rhombohedral Ag2Al5 intermetallic in R-3m | r2SCAN | magnetization M: 0.00 μB/atom
Al4SnO7 in Pmn21 | r2SCAN (remark: with spin-orbit coupling) | formation energy with respect to competing phases: 111 meV per atom
trigonal calcium thorium iodide CaThI6 in P-31c | r2SCAN+rVV10 | D_calc: 4.95 g/cm3 | formation energy with respect to competing phases: 42 meV per atom | atomisation energy per atom: 3.66 eV atom⁻¹
rhombohedral calcium iron rhodium oxide Ca3FeRhO6 in R-3c | r2SCAN | D_calc: 4.79 g/cm3 | formation energy with respect to competing phases: 15 meV per atom | atomisation energy per atom: 5.42 eV atom⁻¹
orthorhombic titanium niobium carbide Ti3NbC4 in Cmmm | the RPA on formation and cohesion (on r2SCAN's orbitals) | atomisation energy per atom within the random phase approximation (RPA): 7.03 eV atom⁻¹
cubic Fe3Ir13 intermetallic in Im-3m, double counting: fixed, bands: r2scan, kelvin: 600 | r2SCAN+DMFT at 600 K with a fixed double counting, paramagnetic | theoretical paramagnetic-phase band gap from dynamical mean-field theory: 0.0 eV | mass enhancement m*/m from DFT+DMFT: 1.41 | Sommerfeld constant per formula unit calculated within DMFT: 56.6 mJ/(mol K²) | largest screened local moment along one axis from paramagnetic DMFT: 0.91 μ_B | largest single-axis instantaneous local moment from dynamical mean-field theory: 2.05 μ_B
monoclinic GaSr2GeN in P2_1/m | r2SCAN | D_calc: 4.71 g/cm3 | formation energy with respect to competing phases: -57 meV per atom | atomisation energy per atom: 3.83 eV atom⁻¹
monoclinic barium silver hafnium selenide Ba2Ag2HfSe5 in C2/m | r2SCAN+rVV10 | atomic volume: 26.4 A^3/atom
monoclinic SiPN3 in P2_1 | r2SCAN, of the electrons alone, at long wavelengths | index of refraction (n): 1.987 | birefringence Δn: 0.117
tetragonal ZnMgSi2As4 in I-4 | r2SCAN | E_f: -0.34 eV atom⁻¹
tetragonal In2AsP in P-4m2 | r2SCAN | magnetization M: 0.00 μB/atom
rhombohedral Ca2Pd3Cu intermetallic in R-3m, (20-25) surface plane | r2SCAN | work function: 3.22 eV
τ-manganese aluminum(201) surface in P4/mmm | r2SCAN | work function: 4.28 eV
spinel zinc indate in Fd-3m | HSE06 | theoretical energy gap: 2.95 eV
monoclinic copper niobium telluride CuNbTe2 in P2_1/m | r2SCAN+rVV10 | magnetization M: 0.00 μB/atom
hexagonal Ba3BO3P in P6_3/mmc | r2SCAN | atomic volume: 22.4 A^3/atom [measured: volume = 22.13 Å³/atom (diffraction)]
CuC4H4O4·H2O in P-1 | r2SCAN+rVV10 | bulk elastic modulus: 18 GPa
monoclinic lithium magnesium chloride Li2Mg3Cl8 in C2/m | r2SCAN | bulk elastic modulus: 28 GPa
tetragonal AlAg2BO4 in I-4 | AFQMC on the volume (with the RPA's size correction and r2SCAN's curve) | bulk modulus K calculated with AFQMC: 154.7 GPa | AFQMC atomic volume: 10.87 A^3/atom
tetragonal Al3AgAs2Te2 in P-4m2 | HSE06 | theoretical lowest direct bandgap: 1.66 eV | theoretical E_g (with SOC): 1.50 eV
LaBi2O4Cl in P21/c | DD-r2SCANH with spin-orbit coupling | offset of the lowest direct gap above the band gap computed with DD-r²SCANH: 0.00 eV
rhombohedral perovskite CuLaO3 | r2SCAN+U | modulus of rigidity (G): 71 GPa | E: 187 GPa
monoclinic tantalum molybdenum oxide TaMoO5 in C2/c | r2SCAN+U | theoretical energy gap: 1.27 eV
TiNb5C6 in C2/m | r2SCAN | E_f: -0.71 eV atom⁻¹